Q: What does WC give for TiTaRuCo5 (Pmm2) (+2% biaxial strain in the (100) plane)?
A: The density of states within about 0.2 eV of the Fermi level is 1.175 states/eV per atom.

Task: estimate the LDA (VWN) result for MoTi2Si6 (P-3m1) (at 5 GPa).
Answer: density of states within about 0.2 eV of the Fermi level 0.380 states/eV per atom

Q: What does r²SCAN give for PtPdSi2 (Pmn21) (+3% uniaxial strain along [010])?
A: The density of states within about 0.2 eV of the Fermi level is 0.233 states/eV per atom, the energy relative to the unstrained cell is 7.198 meV/atom and the uniaxial stress, positive in tension is 4.897 GPa.

Task: estimate the PBE result for TaTiO4 (Cmmm) (under biaxial strain of +1.5% in the (100) plane, other dimensions fixed).
Answer: density of states within about 0.2 eV of the Fermi level 0.538 states/eV per atom, spin polarisation near the Fermi level 64.10 %, largest spin moment on one atom 0.560 μB, energy relative to the unstrained cell 7.296 meV/atom and mean in-plane stress, positive in tension 6.848 GPa

Task: estimate the r²SCAN result for MgAg2In (Fm-3m) (with the lattice vectors of MgAg2Cd).
Answer: density of states within about 0.2 eV of the Fermi level 0.194 states/eV per atom and mean Fermi velocity 14.70 10⁵ m/s

Q: What does LDA give for LaRh2InBi (I4mm)?
A: The density of states within about 0.2 eV of the Fermi level is 0.732 states/eV per atom.

Q: What does PBE give for hexagonal Ni2In (P63/mmc) (remark: doubtful)?
A: The density of states within about 0.2 eV of the Fermi level is 0.631 states/eV per atom.

Q: What does PBEsol give for FeB-type YNi (Pnma) (+2.25% shear deformation between [010] and [001])?
A: The density of states within about 0.2 eV of the Fermi level is 0.759 states/eV per atom.

Task: estimate the PBE result for WTiO4 (Cmmm) (+0.5% [001] uniaxial strain).
Answer: density of states within about 0.2 eV of the Fermi level 0.642 states/eV per atom, energy relative to the unstrained cell 0.206 meV/atom and uniaxial stress, positive in tension 1.343 GPa

Task: estimate the PBE result for Ti2W5 (Fmmm).
Answer: density of states within about 0.2 eV of the Fermi level 0.878 states/eV per atom

Task: estimate the PBEsol result for LiOsSn2O6 (Fm-3m).
Answer: density of states within about 0.2 eV of the Fermi level 0.289 states/eV per atom

Task: estimate the r²SCAN result for Ag2SrSnS4 (C2/m) (remark: doubtful).
Answer: density of states within about 0.2 eV of the Fermi level 0.135 states/eV per atom

Task: estimate the RPBE result for NiSi (nickel monosilicide) (Pmmn).
Answer: density of states within about 0.2 eV of the Fermi level 0.289 states/eV per atom and mean Fermi velocity 5.582 10⁵ m/s

Task: estimate the PBEsol result for Fe2Co3Ni3 (P-4m2).
Answer: density of states within about 0.2 eV of the Fermi level 0.741 states/eV per atom, spin polarisation near the Fermi level -58.13 % and largest spin moment on one atom 2.710 μB

Measurements on TiAl3 (tI8, I4/mmm) find a shear modulus of 93 GPa (polycrystal, average of single-crystal constants). Measurements on TiAl3 (I4/mmm) find a Young's modulus of 215 GPa and a Poisson's ratio of 0.196 (ultrasonic pulse echo).
Q: What does PBE give for TiAl3 (titanium trialuminide) (Pmm2)?
A: The density of states within about 0.2 eV of the Fermi level is 0.665 states/eV per atom, the shear modulus (Hill average) is 62.87 GPa, the Young's modulus (Hill average) is 155.2 GPa, the energy relative to the I4/mmm structure is 159.1 meV/atom, the Poisson's ratio (Hill average) is 0.234 and the longitudinal speed of sound in a polycrystal is 7.418 km/s.

Q: What does PBE give for Pt4GeSi3 (R3) (with the lattice vectors of Ni4GeSi3)?
A: The density of states within about 0.2 eV of the Fermi level is 0.239 states/eV per atom.

Q: What does PBE give for WTaAg2 (Imm2) (under 6 GPa pressure)?
A: The density of states within about 0.2 eV of the Fermi level is 0.932 states/eV per atom and the mean Fermi velocity is 2.828 10⁵ m/s.

Task: estimate the PBEsol result for Pd2GeSi (P21) (biaxial ε∥ = -1.6%, (001) plane).
Answer: density of states within about 0.2 eV of the Fermi level 0.294 states/eV per atom, energy relative to the unstrained cell 2.831 meV/atom and mean in-plane stress, positive in tension -1.930 GPa

Q: What does LDA give for a freestanding sheet of HfMoS4 (with the lattice vectors of TiMoS4)?
A: The density of states within about 0.2 eV of the Fermi level is 0.516 states/eV per atom.

Q: What does revPBE give for Ca2CdGe (Fmmm) (+2% uniaxial strain along [001], other dimensions held)?
A: The density of states within about 0.2 eV of the Fermi level is 0.355 states/eV per atom, the energy relative to the unstrained cell is 2.377 meV/atom and the uniaxial stress, positive in tension is 1.320 GPa.

Task: estimate the LDA result for Rh2NiCu (Cm) (-0.75% [100] uniaxial strain).
Answer: density of states within about 0.2 eV of the Fermi level 1.441 states/eV per atom, mean Fermi velocity 2.041 10⁵ m/s, energy relative to the unstrained cell 0.382 meV/atom and uniaxial stress, positive in tension -1.452 GPa

Task: estimate the PBE result for Mo2Ru5Co (Amm2) (under biaxial strain of +2% in the (010) plane, other dimensions fixed).
Answer: density of states within about 0.2 eV of the Fermi level 0.948 states/eV per atom, energy relative to the unstrained cell 22.21 meV/atom and mean in-plane stress, positive in tension 12.59 GPa

Task: estimate the PW91 result for TiSeTe (P63mc) (remark: doubtful).
Answer: density of states within about 0.2 eV of the Fermi level 0.443 states/eV per atom

Task: estimate the PBE result for tetrataenite (NiFe).
Answer: density of states within about 0.2 eV of the Fermi level 0.632 states/eV per atom, mean Fermi velocity 4.527 10⁵ m/s, spin polarisation near the Fermi level -46.93 %, shear modulus (Hill average) 88.42 GPa, Young's modulus (Hill average) 228.9 GPa and elastic constant C11 349.2 GPa

Q: What does vdW-DF give for AuAg (P63/mmc)?
A: The density of states within about 0.2 eV of the Fermi level is 0.260 states/eV per atom.

Task: estimate the PBE result for PbGe (F-43m) (with the lattice vectors of SnGe).
Answer: density of states within about 0.2 eV of the Fermi level 0.124 states/eV per atom

Task: estimate the PBEsol result for WTiN2 (P-3m1) (on the lattice of WMoN2).
Answer: density of states within about 0.2 eV of the Fermi level 0.211 states/eV per atom and mean Fermi velocity 4.095 10⁵ m/s

Task: estimate the LDA result for WNbS4 (P-6m2) (with the lattice vectors of WReS4).
Answer: density of states within about 0.2 eV of the Fermi level 0.415 states/eV per atom

Task: estimate the PBE result for cubic tetranickel nitride (biaxial ε∥ = +1%, (110) plane).
Answer: density of states within about 0.2 eV of the Fermi level 1.595 states/eV per atom, spin polarisation near the Fermi level -62.18 %, largest spin moment on one atom 0.716 μB, energy relative to the unstrained cell 1.460 meV/atom and mean in-plane stress, positive in tension 2.335 GPa

Task: estimate the PBE result for LaAg (Pm-3m).
Answer: density of states within about 0.2 eV of the Fermi level 1.078 states/eV per atom and mean Fermi velocity 4.596 10⁵ m/s

Task: estimate the PBEsol result for NbMoCo6 (P-6m2) (under 2.5 GPa pressure).
Answer: density of states within about 0.2 eV of the Fermi level 0.974 states/eV per atom

Task: estimate the WC result for Mn4Sn2CN (P-3m1).
Answer: density of states within about 0.2 eV of the Fermi level 0.794 states/eV per atom, spin polarisation near the Fermi level -47.39 % and largest spin moment on one atom 2.107 μB